Calculated properties

Calculations on pyrochlore V$_{2}$Y$_{2}$O$_{7}$ (at 6 GPa) with r2SCAN yield a unit-cell edge length a of 9.912 Å, a density ρ of 5.343 g cm⁻³, a mean nearest-neighbor separation of 1.977 Å, a min. Y–1NN distance of 2.146 Å, a distance from Y to its farthest first-shell neighbor of 2.146 Å and a volume change of -2.653 %. As measured, V2Y2O7 (Fd-3m) at ambient pressure has a = 10.014 Å (X-ray diffraction).
With PET-OMat-S (machine-learned potential), we obtain for ordered HgBeSe$_{0.5}$Te$_{1.5}$ in P3m1 a G$_{VRH}$ of 19.90 GPa, a VRH-averaged elastic modulus E of 51.74 GPa, an elastic constant C$_{11}$ of 61.97 GPa, an elastic constant C$_{12}$ of 27.17 GPa, an elastic constant C$_{13}$ of 30.92 GPa and an elastic constant C$_{33}$ of 95.86 GPa.
With r2SCAN, we obtain for Ag$_{2}$BeSiS$_{4}$ in C2 (atomic ordering with C2 symmetry) (remark: doubtful) a harmonic mean of the directional hole effective masses of 1.072 m_e.
With LDA, we obtain for As$_{2}$Te$_{5}$ in C2/m an average DOS within approximately ±0.2 eV of the Fermi level of 0.118 states/eV per atom.
With HSE06, we obtain for InNb$_{3}$N in Cmcm a calculated band gap of 0.00 eV.
With r²SCAN0, we obtain for Al$_{2}$In$_{3}$BP$_{6}$ in P3m1 (at 4.5 GPa) a calculated smallest direct gap of 1.453 eV.
With r2SCAN, we obtain for Sn$_{5}$GaMg$_{4}$ in P4/mmm (ε_[110] = +1%, uniaxial) an average DOS within approximately ±0.2 eV of the Fermi level of 0.406 states/eV per atom, a strain energy per atom of 0.214 meV atom⁻¹ and a uniaxial stress (tension positive) of 0.253 GPa.
With PBEsol, we obtain for Pb4S3Te in Amm2 a V/N of 27.7 Å3/atom.
With r²SCAN+D3(BJ), we obtain for SnWZrS$_{6}$ in Cm a mean bond length between the W site and its 6 nearest neighbours of 2.431 Å.
With PET-OMat-S (machine-learned potential), we obtain for HgMgSeTe in R3m a bulk elastic modulus of 37 GPa.
With r²SCAN+D3(BJ), we obtain for ordered W$_{0.5}$Mo$_{0.5}$S$_{0.5}$Te$_{1.25}$Se$_{0.25}$ in Cm (+3% isotropic strain within the (001) plane) (remark: doubtful) an electron band mass of 0.55 m_e.
With HSE06, we obtain for InPd$_{2}$Hf in P4/mmm (remark: without LO-TO splitting) an ω$_{max}$(Γ) of 163 cm-1.
Calculations on O1-NiO$_{2}$ (ε_[0001] = -1.5%, uniaxial) with PBEsol+DMFT yield a calculated band gap of 1.11 eV.
Calculations on AlCuTi$_{2}$ in Pmmm with r2SCAN yield a formation enthalpy of -0.24 eV/atom.
Calculations on CoFeRu$_{4}$Sc$_{6}$ in P4/mmm (uniaxially strained by +3% along [100], zero transverse strain) with HSE06 yield a calculated band gap of 0.00 eV.
Calculations on YLaBa$_{8}$O$_{10}$ in P4 with PBEsol yield an average DOS within approximately ±0.4 eV of the Fermi level of 0.213 states/eV per atom.
Calculations on Sr$_{2}$Ge$_{3}$S$_{8}$ in C2/m with HSE06 yield a calculated band gap of 1.48 eV.
Calculations on Ga2SeTe2 in Imm2 (+2.25% uniaxial strain along [100]) with HSE06 yield a calculated smallest direct gap of 1.895 eV, a strain energy per atom of 2.850 meV atom⁻¹ and a uniaxial stress (tension positive) of 1.406 GPa. In experiments on unstrained Ga2SeTe2 (defect zincblende with ordered vacancy planes, F-43m), the band gap is 1.22 eV (optical transmission and reflectance).
Calculations on Ni$_{2}$VSi in P2$_{1}$/m with BEEF-vdW (remark: doubtful: it includes the strain energy of another functional's geometry) yield a formation enthalpy of -0.38 eV/atom.
Calculations on Lu$_{2}$Si$_{2}$Se$_{7}$ in C2/m with HSE06 yield a calculated smallest direct gap of 1.982 eV.
With PBEsol, we obtain for Hf2AlO5 in Cmcm an average DOS within approximately ±0.4 eV of the Fermi level of 0.198 states/eV per atom.
With r2SCAN, we obtain for ordered Ta$_{0.75}$Nb$_{0.25}$Co$_{2}$Ga in Pm-3m (opposite spins on successive (110) layers) a total magnetic moment per atom of 0.00 μB/atom.
Calculations on Cu$_{6}$IrNi in P4/mmm (+1% isotropic strain within the (001) plane) with WC yield an average DOS within approximately ±0.2 eV of the Fermi level of 0.712 states/eV per atom.
Calculations on In$_{2}$MoNaF$_{6}$ in P4/mmm (P4/mmm site ordering, fraction of unlike pairs = 33%) with HSE06 yield a maximum spin magnetic moment on a single atom of 2.614 Bohr magnetons and a relative energy vs. Fm-3m ordering of 68.85 meV atom⁻¹.
With r2SCAN, we obtain for Y$_{3}$LaAs$_{4}$ in Cmmm a formation enthalpy of -1.83 eV/atom.
Calculations on Ta2WFe in P4/mmm (spins ferromagnetic) with r²SCAN-L yield an average DOS within approximately ±0.4 eV of the Fermi level of 0.686 states/eV per atom, an electron spin polarization in an energy window around E$_{F}$ of 22.83 % and a maximum spin magnetic moment on a single atom of 1.223 Bohr magnetons.
With rev-vdW-DF2, we obtain for TiSn3TeS7 in Pm a formation enthalpy of -0.65 eV/atom.
With r²SCAN+rVV10, we obtain for ReSnS$_{4}$ in C2/m a total magnetic moment per atom of 0.44 μB/atom.
With HSE06, we obtain for α-MoB$_{2}$ (uniaxially strained by +1% along [1-100], zero transverse strain) an average DOS within approximately ±0.2 eV of the Fermi level of 0.399 states/eV per atom, a mean Fermi velocity ⟨v$_{F}$⟩ of 7.751 10⁵ m/s, a strain energy per atom of 1.744 meV atom⁻¹ and a uniaxial stress (tension positive) of 6.297 GPa.
Calculations on Ni5MgAs in P4/mmm with PBEsol yield a formation enthalpy of -0.14 eV/atom.
Calculations on HfSiO$_{4}$ in Cmmm with AM05 yield a V/N of 10.2 Å3/atom. In the lab, HfSiO4 (I41/amd) shows a volume of 10.73 Å³/atom (diffraction).
With r2SCAN, we obtain for Pb$_{9}$Sn$_{2}$Si$_{5}$ in R3m a V/N of 28.5 Å3/atom.